{"formula": "Mg2Hg4Se5S", "sg": "P1, no. 1", "xc": "PBEsol", "remark": "doubtful: the gap is so narrow that the bands may be crossed or inverted", "computed minimum direct energy gap [eV]": 0.049}
{"formula": "In2Al4As3P3", "sg": "P3m1, no. 156", "case": "-1.5% isotropic strain within the (0001) plane", "xc": "LDA", "computed minimum direct energy gap [eV]": 0.861}
{"formula": "RhBiSe", "sg": "P213, no. 198", "xc": "HSE06", "computed minimum direct energy gap [eV]": 1.067, "median optical transition energy [eV]": 2.814}
{"formula": "Zn5HgS6", "sg": "P1, no. 1", "case": "using the Zn5HgSe6 cell parameters", "xc": "GLLB-SC", "computed minimum direct energy gap [eV]": 2.294}
{"formula": "alpha-BaCu2Se2", "case": "+3% isotropic strain within the (001) plane", "xc": "evGW@r²SCAN", "computed minimum direct energy gap [eV]": 1.305, "median optical transition energy [eV]": 4.713, "lab value": "unstrained BaCu2Se2 (Pnma): band gap = 1.8 eV (powder, 295 K, diffuse reflectance)"}
{"formula": "InAl3AsPSb2", "sg": "I212121", "xc": "r²SCAN+rVV10", "computed minimum direct energy gap [eV]": 1.382}
{"formula": "mercury dichloride", "sg": "Pnma, no. 62", "case": "+3% isotropic strain within the (100) plane", "xc": "GW (G₀W₀@PBE)", "computed minimum direct energy gap [eV]": 5.330, "lab value": "unstrained HgCl2 (Pnma): band gap = 4.4 eV"}
{"formula": "NaLi2AcBi2", "sg": "P-3m1, no. 164", "xc": "PBEsol", "computed minimum direct energy gap [eV]": 0.836}
{"formula": "C2H2N2S2", "sg": "Pbca", "xc": "GW (G₀W₀@r²SCAN)", "computed minimum direct energy gap [eV]": 5.142}
{"formula": "cadmium hexafluorozirconate", "sg": "P-31c, no. 163", "xc": "CAM-B3LYP", "computed minimum direct energy gap [eV]": 11.36}
{"formula": "Tl2BaPb2Te4", "sg": "C2/m, no. 12", "xc": "HLE17", "computed minimum direct energy gap [eV]": 1.084}
{"formula": "Cd2HfZrN4", "sg": "P2/m, no. 10", "case": "using the Mg2HfZrN4 cell parameters", "xc": "HISS+SOC", "computed minimum direct energy gap [eV]": 3.791, "Hill shear modulus [GPa]": 135.6, "isotropic Young's modulus in the Voigt–Reuss–Hill (VRH) scheme [GPa]": 357.8, "isotropic Poisson ratio (VRH)": 0.319, "aggregate compressional wave velocity VP [km s⁻¹]": 7.073, "aggregate shear-wave velocity VS [km s⁻¹]": 3.647}